Computed values

O8 Si3 Th1 (C2/m) by r²SCAN with the gap of HSE06, with independent particles → largest principal static electronic refractive index n(0) 1.78, oscillator energy in the single-oscillator model of refractive index dispersion 13.1 eV
As1 Bi2 Ga1 Te6 (P3m1) by Boltzmann equation in r²SCAN+rVV10 → r2SCAN Boltzmann-equation mean phonon linewidth relative to frequency at 300 K 11.88 %
Nb1 Se1 Si1 (P4/nmm) by r²SCAN → ⟨ε2^inter⟩ (λ = 800–2500 nm) 10.1, mean absorption cross section per unit volume of a small sphere in water at wavelengths from 700 to 1350 nm 6.5 μm² per μm³, mean absorption cross section per unit volume of a small sphere in water at wavelengths from 400 to 700 nm 10.6 μm² per μm³
Ba1 O1 Pb2 (P4/nmm) by a learned potential, harmonic, on a structure that the potential relaxed and DFT didn't → lowest Γ-point optical phonon frequency from a machine-learned potential (negative if imaginary) 27 cm-1, highest Γ-point phonon frequency without LO-TO splitting (machine-learning potential) 296 cm-1, minimum phonon frequency over cell-doubling q-points with a machine-learned interatomic potential (negative values denote imaginary frequencies) -27 cm-1, wavenumber of the largest imaginary mode from a machine-learned force field (written as negative, 0 if absent) -27 cm-1, upper limit of the phonon spectrum predicted by an ML potential 347 cm-1
Hf3 O1 (10-11) (R-3c) by r²SCAN → work function φ 3.23 eV
Be2 Ge1 O4 (P2₁/c) by r²SCAN → ΔEf -2.44 eV per atom
Ba1 F6 Te1 (P2₁2₁2₁) by r²SCAN → mass per unit volume 5.30 g/cm3, formation energy with respect to competing phases 24 meV/atom, E_coh 4.20 eV per atom
Ba1 Ge1 O3 (P-1) by r²SCAN → clamped-ion permittivity ε∞ computed with the r2SCAN functional 3.05
C2 Hf1 Y2 (P-3m1) by r²SCAN+D4 → ΔEf -0.65 eV per atom
Br2 Cl1 Sc1 (C2/m) by r²SCAN+D4 → mean atomic volume 28.9 Å³/atom
Cu3Ag (P4/nmm) by r²SCAN → ΔEf 0.06 eV per atom
Si6Sb3As (Pm) by r²SCAN+D3 → sliding energy barrier 3.12 meV/Å², sliding barrier ΔE_slide (larger value if there are two inequivalent gaps) 3.12 meV/Å²
C4 Re1 Sc3 (Immm) by r²SCAN → ΔEf -0.53 eV per atom
AlTi2AsO8 (I-42d), temperature: 300 by HSE → lattice thermal cond. κ_latt ∥ c (T = 300 K, HSE06, Boltzmann eq.) 17.15 W/(m·K)
Cs2 Cu1 Nb1 Te4 (Pca2₁) by r²SCAN → mass per unit volume 4.69 g/cm3, formation energy with respect to competing phases 22 meV/atom, E_coh 3.43 eV per atom
Br1 F2 I1 O2 Sn4 (Pmna) by MS2 → net magnetic moment μ 0.00 μ_B/atom
Ni6TiO8 (Fm-3m) by r²SCAN+U+rVV10 → largest atomic magnetic moment 1.66 μB, magnetisation μ0M 0.00 T, E(lowest non-FM order) − E(FM) -105 meV per magnetic atom
Ca4MgS5 (I4/m) by r²SCAN → ΔEf -2.27 eV per atom
Ir1 Se3 Si1 (P-31m) by r²SCAN+rVV10 → mass per unit volume 6.89 g/cm3, formation energy with respect to competing phases 137 meV/atom, E_coh 4.48 eV per atom
O3 Ti1 V1 (R-3) by r²SCAN+U with independent particles and r²SCAN+U's gap → spread of the absorption onset energy E_onset between polarisations 0.00 eV, independent-particle electronic dielectric constant 9.43, optical absorption coefficient α at 589 nm 33.03 per μm, maximum theoretical power conversion efficiency (PCE) of a solar absorber layer 30 nm thick 17.7 %
Nb3 O6 Sc1 (P6₃22) by HSE → mean atomic volume 11.8 Å³/atom
ZnAs2 (C2/c) by r²SCAN → mean atomic volume 22.6 Å³/atom; vs observed: ZnAs2 (P21/c): volume = 23.29 Å³/atom (diffraction)
ZnGa2HfN4 (Pmn21), temperature: 300 by Boltzmann equation in PET-MAD, on a structure that the potential relaxed and DFT didn't → coherence fraction κC/κL at 300 K (MLIP, BTE) 0.38 %, proportion of heat-carrying phonon scattering due to 4-phonon interactions at 300 K (Peierls-Boltzmann equation, machine-learning force field) 3.3 %, κ-weighted median phonon MFP (MLIP, BTE, 300 K) 256.4 nm, phonon thermal conductivity along a at 300 K from the BTE with MLIP force constants 44.72 W/(m·K), MLIP-based phonon thermal conductivity in the b direction at 300 K from Boltzmann transport theory 39.43 W/(m·K), c-axis lattice thermal conductivity at 300 K from the Boltzmann transport equation with a machine-learned potential 39.39 W/(m·K)
Fe1 O4 Sb1 (Pbcn) by Boltzmann equation in r²SCAN+U (remark: without scattering by spins) → κL,max/κL,min at 300 K from the r²SCAN+U phonon BTE 1.16, smallest principal value of the lattice thermal conductivity tensor at 300 K from the Boltzmann transport equation with r²SCAN+U 7.67 W/(m·K), average lattice thermal conductivity at 300 K (r2SCAN+U) 8.20 W/(m·K)